First-principles data

r²SCAN gives hafnium titanium carbide (Hf₃TiC₄) in Pm-3m a computed electronic band gap of 0.00 eV.
HSE06 predicts that Ga₄GeSSb₂ in I-42m has a computed electronic band gap of 0.77 eV.
HSE06 gives calcium bismuth magnesium oxide (Ca₁₅Bi₃₂MgO₆₄) in C2/m a computed electronic band gap of 2.88 eV.
PBEsol gives titanium tantalum nitride (Ti₇TaN₈) in Fm-3m a computed electronic band gap of 0.00 eV.
HSE06 gives AlC4N2H4Br3 in C2/c a computed electronic band gap of 3.65 eV.
r2SCAN+D4 predicts that Bi₇IrS₄₈Sb₂₄ in P1 has a computed electronic band gap of 1.04 eV.
HSE06 predicts that ZnSO4 in F-43m has a computed electronic band gap of 6.55 eV.
HSE06 predicts that BaO₆SnSrZr in P4/nmm has a computed electronic band gap of 4.23 eV.
r²SCAN predicts that Sr6Ga7O16 in I-43d has a computed electronic band gap of 0.00 eV.
r2SCANh predicts that HfTi7O16 in Immm has a computed electronic band gap of 3.19 eV.
HSE06 predicts that HgZnO2 in C2/c has a computed electronic band gap of 2.59 eV.
DD-RSH-CAM with spin-orbit coupling predicts that edgarbaileyite (Hg₆O₇Si₂) has a computed electronic band gap of 2.82 eV.
r2SCAN+rVV10 gives potassium platinum telluride (K₂Pt₃Te₄) in Fmmm a computed electronic band gap of 0.65 eV.
r2SCAN+rVV10 predicts that intermetallic Fe₈Al₃ in R-3m has a computed electronic band gap of 0.00 eV.
r²SCAN predicts that intermetallic LiPd₂Bi₂ in Immm has a computed electronic band gap of 0.00 eV.
DD-RSH-CAM gives barium neodymium oxide (Ba₃Nd₄O₉) in Cc (remark: 4f levels left out) a computed electronic band gap of 6.04 eV.
HSE06 predicts that GeNaO₅Sb in C2/c has a computed electronic band gap of 4.16 eV.
Measurements on RbCu2VS4 (Ama2) find a band gap of 1.45 eV (optical measurement). HSE06 gives rubidium copper vanadium sulfide (RbCu₂VS₄) in Ama2 a computed electronic band gap of 2.15 eV.
DD-r2SCANH with spin-orbit coupling gives half-Heusler LiMgSb a computed electronic band gap of 1.80 eV.
HSE06 gives strontium magnesium hafnium oxide (Sr₂₃MgHf₄O₃₂) in Cmmm a computed electronic band gap of 5.11 eV.
GW (G₀W₀@HSE06) gives stannite CdCu₂SiTe₄ (start: HSE06) a computed electronic band gap of 1.35 eV.
r2SCAN+rVV10 predicts that AsGaInP in R3m has a computed electronic band gap of 0.35 eV.
r2SCANh predicts that PbCd12Zn3S16 in I-43m has a computed electronic band gap of 2.00 eV.
G0W0 with spin-orbit coupling gives mercury cadmium telluride (HgCdTe₂) in P-4m2 a computed electronic band gap of 0.49 eV.
HSE06 gives AuO₄₈Si₁₅Zn₁₆ in P1 a computed electronic band gap of 1.84 eV.
r2SCAN+rVV10 predicts that CaPb2 in I41/amd has a computed electronic band gap of 0.00 eV.
r²SCAN predicts that Al₃₁C₃₂SbV₆₄ in P-6m2 has a computed electronic band gap of 0.00 eV.
r2SCAN+rVV10 predicts that As₁₂Cd₇P₄Sn₈Zn in P1 (NM calculation) has a computed electronic band gap of 0.21 eV.
Experiment gives Ba0.25Sr0.75TiO3 (alloy, Pm-3m) a band gap of 3.4 eV (film, UV-vis spectrophotometry). HSE06 predicts that barium strontium titanium oxide (BaSr₃Ti₄O₁₂) in P4/mmm has a computed electronic band gap of 3.31 eV.
HSE06 with spin-orbit coupling gives intermetallic BaGaBi₂ in C2/c a computed electronic band gap of 0.00 eV.
HSE06 gives In₇Se₁₆Te₄Tl in I-4 a computed electronic band gap of 1.82 eV.
In the lab, S2Ti (P-3m1) shows a band gap of 0.17 eV (1T). HSE06 predicts that 1T-S₂Ti has a computed electronic band gap of 0.62 eV.